DFT results

| Crystal | Symmetry | System | Method | Remark | E_form [eV per atom] | measured |
|---|---|---|---|---|---|---|
| cubic PdSe2 | - | - | RPBE | doubtful: it includes the strain energy of another functional's geometry | -0.2 | - |
| ZrSi | #65 | - | PBEsol | - | -0.6 | ZrSi (phase not stated): formation enthalpy = -154.9 kJ/mol, or -0.8027 eV/atom |
| dyscrasite (Ag3Sb) | #25 | - | PET-OMAD-S (machine-learned potential) | - | 0.1 | formation enthalpy = 0.841 kJ/mol (298.15 K, solid-state galvanic cell) |
| Fe6MoO12 | #1 | - | PBE+U | - | -1.7 | - |
| BiMnO3 | #99 | - | PBE | - | -1.4 | - |
| SnSiO4 | #65 | - | LDA | - | -2.3 | - |
| Cd3Sn3SSe5 | #156 | - | PBE+D3 | - | -0.4 | - |
| Ti2N2S | Cmc21 | - | PBEsol | - | -1.3 | - |
| SiGe11 | #156 | - | PET-MAD-S 1.6 (machine-learned potential) | - | 0.0 | - |
| ZnCdGa4Se8 | #5 | - | PBE | doubtful: it includes the strain energy of another functional's geometry | -0.6 | - |
| NaMo2O4 | #141 | - | PBEsol | - | -1.7 | - |
| ScInN2 | #123 | - | LDA | - | -1.1 | - |
| InGaNSb | #25 | - | PBEsol | - | 0.1 | - |
| Sc3AlN4 | #47 | - | MACE-MPA-0 (machine-learned potential) | - | -1.7 | - |
| InPbTe | R-3m | - | rev-vdW-DF2 | - | 0.0 | - |
| Cs3MnBr5 | I4/mcm | - | r2SCAN | - | -1.9 | - |
| CuInCl4 | #10 | - | PET-OMAD-S+D3(BJ) (machine-learned potential) | - | -0.9 | - |
| Zr2SSe3 | #156 | - | r2SCAN | doubtful: it includes the strain energy of another functional's geometry | -1.6 | - |
| KSbO3 | R-3 | - | MACE-MPA-0 (machine-learned potential) | - | -1.8 | - |
| InGaSe3 | #12 | - | r2SCAN+D4 | doubtful: it includes the strain energy of another functional's geometry | -0.5 | - |
| TaVC2 | P-6m2 | - | PBEsol | - | -0.3 | - |
| Sn3SeTe2 | #12 | - | PET-MAD-S 1.6 (machine-learned potential) | - | -0.3 | - |
| Zr2GeSiO8 | #82 | - | PBE | - | -2.8 | - |
| Sn2GeSiO8 | #35 | - | SCAN | doubtful: it includes the strain energy of another functional's geometry | -2.1 | - |
| In2AsN | Cm | - | revTPSS | doubtful: it includes the strain energy of another functional's geometry | 0.1 | - |
| BaNi2B2O7 | #63 | - | PBE+U | - | -2.1 | - |
| CoGa2Te4 | #111 | - | PBE | - | -0.2 | - |
| CsCu2Br3 | #63 | - | r2SCAN | - | -1.0 | - |
| rhombohedral RbGeI3 | - | - | PBEsol | - | -1.0 | - |
| ZnGeI4 | - | nanosheet | PBE | - | -0.6 | - |
| WCoGe | #151 | - | LDA | - | 0.1 | - |
| CSiO4 | P-6m2 | - | r2SCAN | doubtful: it includes the strain energy of another functional's geometry | -1.8 | - |